Simulation summary

Al_As in As₃Te₄Y₈Zn (R3̄m) (1 in 6) was studied in DFT (LDA) (remark: doubtful: it includes the strain energy of another functional's geometry), where its energy of substitution equals 3.44 eV.

Within DFT (r2SCAN), the (112̄0) surface plane of Co₃NiPd (R3m) (7.6 Å film) (remark: doubtful: it includes the strain energy of another functional's geometry) is found to have a surface energy per unit area of 1.99 J m⁻².

Within DFT (LDA), Al₂Cu₃Te₆ (R3) is found to have a N(E) within ~0.4 eV of EF of 0.516 states/eV per atom.

Within HSEsol, the (112̄0) surface plane of Mg₄SeTe₃ (R3m) (4.5 Å film) is found to have a VBM depth below vacuum of 6.64 eV.

C₂SSbZr₄ (P6̄m2) was studied in DFT (r2SCAN), where its N(E) within ~0.4 eV of EF equals 0.368 states/eV per atom.

NbV₅ (P2/m) was studied in PBEsol+DMFT, where its highest long-lived on-site d-electron moment in the paramagnetic (PM) phase equals 0.361 μB, its largest instantaneous d-electron local moment equals 1.918 μB and its effective mass enhancement equals 1.317.

Within hybrid DFT (HSE06), a neutral Al vacancy (next to 4 N) in Ga3Al3N5P (Cm) (36-atom cell) is found to have a calculated largest energy gap near the Fermi level of 0.880 eV and a calculated energy separation between the highest filled and lowest empty states of 0.000 eV.

Within PET-OMAD-S (machine-learned potential), C₃HfNTa₄ (Cm) is found to have a polycrystalline transverse sound velocity of 2.996 km/s and an elastic-constant Debye temperature TD of 433.2 K.

Within DFT-PBEsol, Ti_Nb in LiNbO₆Sc₂ (R3) (1 in 4) is found to have a total spin moment per cell of 1 μB.

Janus SSeSn (P3m1) was studied in HSE06@PBE, where its calculated energy gap equals 1.58 eV. Measurements on SSeSn (alloy, P-3m1) find a band gap of 1.59 eV (nanostructure, diffuse reflectance).

The (001) surface plane of Pd₂Pt₄V (C2/m) (12.2 Å film) was studied in DFT-PBEsol, where its work function equals 5.25 eV.

delta-Al₃Ni₂ was studied in HSE12, where its N(E) within ~0.4 eV of EF equals 0.194 states/eV per atom.

S_Te× (site 1 of 6) in Mg₂STe₆Zn₅ (R3m) (42-atom cell) was studied in DFT-PBEsol, where its calculated largest energy gap near the Fermi level equals 0.414 eV and its calculated energy separation between the highest filled and lowest empty states equals 0.414 eV.

Se₅SiY₅ (C2/m) was studied in HSE12, where its calculated energy gap equals 0.00 eV.

The (001) surface plane of Au₂HfPd (Pmmn) (10.0 Å film) was studied in DFT (r2SCAN), where its work function equals 4.55 eV.

The (100) surface of Rh2Cu5 (C2/c) (11.4 Å film) was studied in HSEsol, where its work function equals 4.44 eV.